First-principles data

Q: What does optB88-vdW give for Ge3Sb4 [Fd-3m]?
A: The volume is 30.7 Å³ per atom.

Task: estimate the Tersoff (force field) result for 6H-SiC [P6<sub>3</sub>mc] (ε<sub>biax</sub> = +0.5% in the (0001) plane).
Answer: volume 9.9 Å³ per atom
Measurements on unstrained SiC (6-layer polytype, P63mc) find a volume of 10.36 Å³/atom (diffraction).

Q: What does MACE-MPA-0 (machine-learned potential) give for NiC<sub>3</sub>P<sub>4</sub> [I-42m] (pressurized to 4 GPa)?
A: The volume is 11.0 Å³ per atom.

Q: What does PET-OMat-S (machine-learned potential) give for ordered Sc<sub>0.6</sub>In<sub>0.2</sub>Ga<sub>0.2</sub>N [Cm]?
A: The volume is 11.5 Å³ per atom.

Task: estimate the SevenNet-0 (machine-learned potential) result for Mg3Sb2 [P-3m1].
Answer: volume 26.7 Å³ per atom
Experimentally, Mg3Sb2 (P-3m1) has a volume of 26.18 Å³/atom (diffraction).

Task: estimate the r²SCAN result for galena (PbS).
Answer: volume 26.4 Å³ per atom
In the lab, PbS (Fm-3m) shows a volume of 25.86 Å³/atom (120 K, diffraction).

Q: What does MACE-MPA-0 (machine-learned potential) give for CdZn<sub>2</sub>O<sub>3</sub> [Cmc2<sub>1</sub>]?
A: The volume is 13.8 Å³ per atom.

Task: estimate the PET-OMat-S (machine-learned potential) result for ordered In<sub>0.75</sub>Sc<sub>0.25</sub>N [Pm].
Answer: volume 15.7 Å³ per atom

Q: What does Tersoff (force field) give for alpha-BeO (-0.8% uniaxial strain parallel to [0001])?
A: The volume is 7.4 Å³ per atom.
When unstrained BeO (P63mc) is measured, the volume is 6.90 Å³/atom (diffraction).

Task: estimate the SevenNet-0 (machine-learned potential) result for high-temperature hexagonal CsCuCl3 [P63/mmc] (at 1 GPa).
Answer: volume 26.2 Å³ per atom
In the lab, CsCuCl3 (P6122) at ambient pressure shows a volume of 26.94 Å³/atom (diffraction).

Task: estimate the PBE result for CuCr<sub>4</sub>AlTe<sub>8</sub> [F-43m] (-1.2% uniaxial strain parallel to [110]).
Answer: volume 26.2 Å³ per atom

Task: estimate the r²SCAN result for CaMg<sub>2</sub>As<sub>2</sub> [P-3m1].
Answer: volume 23.3 Å³ per atom
Measurements on it find a volume of 23.26 Å³/atom (diffraction).

Task: estimate the PBE result for Al<sub>2</sub>PBi [R3m] (ε<sub>biax</sub> = -0.75% in the (11-20) plane).
Answer: volume 26.2 Å³ per atom

Task: estimate the PBEsol result for TaSbO<sub>5</sub> [I4mm].
Answer: volume 18.5 Å³ per atom

Task: estimate the PBE+D3(BJ) result for In<sub>2</sub>CS [P3m1] (ε<sub>biax</sub> = +2% in the (0001) plane).
Answer: volume 21.7 Å³ per atom

Q: What does revPBE give for HfCrC [P3m1]?
A: The volume is 13.3 Å³ per atom.

Q: What does PBE give for TaSi<sub>5</sub>C<sub>5</sub>Sn [P3] (+3% uniaxial strain parallel to [11-20])?
A: The volume is 12.6 Å³ per atom.

Task: estimate the PET-OMat-S (machine-learned potential) result for Au [Im-3m].
Answer: volume 18.0 Å³ per atom
Experiment gives Au (Fm-3m) a volume of 16.88 Å³/atom (293 K, diffraction).

Task: estimate the PBEsol result for HfTiSi2 [P21/m].
Answer: volume 15.7 Å³ per atom

Task: estimate the PBE+D3(BJ) result for TaWSSe3 [P3m1] (-1.5% uniaxial strain along [11-20]).
Answer: volume 19.7 Å³ per atom

Q: What does PBEsol give for ordered Mg<sub>0.5</sub>Zn<sub>0.5</sub>O [Cm]?
A: The volume is 11.8 Å³ per atom.

Task: estimate the PBE result for InGaAlSb<sub>3</sub> [Cm].
Answer: volume 32.1 Å³ per atom

Task: estimate the PBEsol result for Hf<sub>3</sub>Co<sub>3</sub>GeSi<sub>2</sub> [P-6].
Answer: volume 14.2 Å³ per atom

Task: estimate the MACE-MPA-0 (machine-learned potential) result for TiCrAlC [P-6m2] (ordering with P3m1 symmetry, 0% of pairs unlike).
Answer: volume 12.5 Å³ per atom

Q: What does PBE+U give for RbNiSn<sub>3</sub>O<sub>8</sub> [Cm]?
A: The volume is 13.8 Å³ per atom.

Task: estimate the optB88-vdW result for WSTe [R3m].
Answer: volume 22.3 Å³ per atom

Q: What does r2SCAN+rVV10 give for ordered TiTa<sub>0.5</sub>Nb<sub>0.5</sub>N<sub>2</sub> [P2/m]?
A: The volume is 10.1 Å³ per atom.

Task: estimate the PBE result for HfNi<sub>2</sub>Si<sub>2</sub> [I4/mmm] (ε<sub>biax</sub> = +1.6% in the (001) plane).
Answer: volume 13.9 Å³ per atom

Task: estimate the PBEsol result for ordered Hf<sub>0.25</sub>Zr<sub>0.75</sub>O<sub>2</sub> [Amm2] (ε<sub>biax</sub> = +1.5% in the (001) plane).
Answer: volume 11.3 Å³ per atom

Task: estimate the PBEsol result for NaMo<sub>2</sub>O<sub>4</sub> [I4<sub>1</sub>/amd].
Answer: volume 11.5 Å³ per atom

Task: estimate the SCAN result for beta′-MgAg.
Answer: volume 17.5 Å³ per atom
As measured, it has a volume of 17.64 Å³/atom (diffraction).

Q: What does PBE give for VZn2Al [P4/mmm] (-1% biaxial strain in the (100) plane)?
A: The volume is 13.9 Å³ per atom.